Simulation summary

* monoclinic CsSbS2 (P21/c, #14): B3LYP (remark: it relaxed far from the starting structure) computed band gap 3.13 eV
* trigonal Sr5Nb4O15 (P-3c1, #165): r2SCAN0 computed band gap 5.58 eV; vs measured: band gap = 4.04 eV (powder, diffuse reflectance onset)